Formula, Symmetry, System, Method, Remark, Result, measured
LuScTa₂O₈, "P2, monoclinic", -, r2SCAN, -, shear modulus 68 GPa; Young's modulus 180 GPa, -
beta-TeO₃, -, -, "derived from HSE06, and from the study of self-trapping (r2SCAN, with the carrier's self-interaction removed), with any spin-orbit correction", -, "computed band gap, with any spin-orbit shift, less the depth of the self-trapped hole's level 1.56 eV", -
UCo5, R-3m, -, r2SCAN, -, formation energy -0.02 eV per atom, -
TlCuZrSe3, Cmcm, -, "HSE06 with spin-orbit coupling where it matters, averaged at 300 K, over all directions", -, mean hole mass in HSE06 0.48 mₑ, -
TaFePt₆, "P4/mmm, tetragonal", -, r2SCAN, -, density 19.27 g/cm³; energy above competing phases -17 meV/atom; cohesive energy 6.36 eV/atom; states at Fermi level 0.52 per eV per atom, -
ZrNiAl-type LaPtSn, -, (213̄1) surface plane, r2SCAN+rVV10, -, surface energy 1.28 J/m², -
Y₃AsSe₂, "Immm, orthorhombic", -, r2SCAN, -, magnetic moment 0.00 μB per atom, -
BaGa, "R3̄m, rhombohedral", -, r2SCAN, -, volume 39.4 Å³ per atom, -
CaLaAlO₄, "I4mm, tetragonal", -, r2SCAN, -, magnetic moment 0.00 μB per atom, -
CuHg₂GaS₄, "I4̄, tetragonal", -, "the study of doping limits (r2SCAN+rVV10, against HSE06's band edges)", -, n-type doping limit below the conduction-band bottom 0.00 eV; p-type doping limit above the valence-band top 0.21 eV, -
Pt₅Te₄, "P2₁/c, monoclinic", -, LDA, -, volume 20.9 Å³ per atom, -
K2AuBi, Cmcm, (100) surface, "HSE06, as a correction to r2SCAN+rVV10", -, ionisation energy by HSE06 2.14 eV; electron affinity by HSE06 0.69 eV, -
ordered Mg₀.₅Hg₀.₅SiP₂, "I4̄, tetragonal", -, r2SCAN, -, formation energy -0.33 eV per atom, -
Sc₂Ti₃Si₄, "P2₁/c, monoclinic", (100) surface plane, r2SCAN+rVV10, -, work function 4.85 eV, -
Zn₂GaO₂N, "Cmc2₁, orthorhombic", -, r2SCAN, -, formation energy -1.31 eV per atom, -
LiLa₂ReO₆, "P2₁/c, monoclinic", -, HSE06, -, computed least direct gap 1.63 eV, -
SrH(OH), "P2₁/m, monoclinic", (101) surface plane, r2SCAN, -, surface energy 0.34 J/m², -
Li₂Zn₂W₂O₉, "P3̄c1, trigonal", -, r2SCAN, -, elongation of the equilibrium shape 1; flatness of the equilibrium shape 1.78; share of the equilibrium shape on its main form of face 41 %; mean surface energy of the equilibrium shape 0.56 J/m²; formation energy of a 5 nm particle -2.126 eV per atom; sphericity of the equilibrium shape 0.85, -
Ruddlesden-Popper Ca₃Ti₂O₇, -, (100) surface plane, r2SCAN, -, adsorption energy of CO on a metal or metalloid ion -0.30 eV, -
Fe8N, I4/mmm, (103) surface, r2SCAN, -, work function 4.15 eV, -
W₇Sb(P₂O₇)₈, "P1̄, triclinic", -, r2SCAN+U, -, shear modulus 42 GPa; Young's modulus 102 GPa, -
Zr5RuSb3, P63/mcm, (0001) surface, r2SCAN, -, surface energy 1.29 J/m², -
Na₂MgGeO₄, "Pc, monoclinic", -, HSE06, -, computed band gap 5.14 eV, -
ordered Cs₀.₇₅K₀.₂₅, "P6₃/mmc, hexagonal", (112̄2) surface plane, r2SCAN+rVV10, perhaps lowered by a distortion, surface energy 0.11 J/m², -
Al5C3N, P63mc, (20-21) surface, r2SCAN, may be polar, surface energy 1.87 J/m², -
Rb₄CdCl₆, "R3̄c, rhombohedral", -, r2SCAN+rVV10, -, shear modulus 11 GPa; Young's modulus 28 GPa, -
Ca₃Al₂O₆, "I4/mmm, tetragonal", -, r2SCAN+rVV10, -, density 3.58 g/cm³; energy above competing phases 39 meV/atom; cohesive energy 6.15 eV/atom, Ca3Al2O6 (Pa-3): density 3.04 g/cm³ (293 K)
Zr₄C₂O, "C2/m, monoclinic", -, r2SCAN+rVV10, -, density 6.66 g/cm³; energy above competing phases 55 meV/atom; cohesive energy 7.49 eV/atom; states at Fermi level 0.35 per eV per atom, -
SnSb₂Te₄, "R3̄m, rhombohedral", -, HSE06, -, computed least direct gap 0.46 eV; computed band gap with spin-orbit coupling 0.09 eV, -
Ag₂HfS₃, "Cmce, orthorhombic", -, r2SCAN, -, volume 20.3 Å³ per atom, volume 20.21 Å³/atom (diffraction)
La₂Sn₂O₇, "P2₁/c, monoclinic", (100) surface plane, r2SCAN, perhaps lowered by a distortion, surface energy 0.91 J/m², -
ScTa₂O₆, "P321, trigonal", (112̄1) surface plane, r2SCAN, -, surface energy 1.19 J/m², -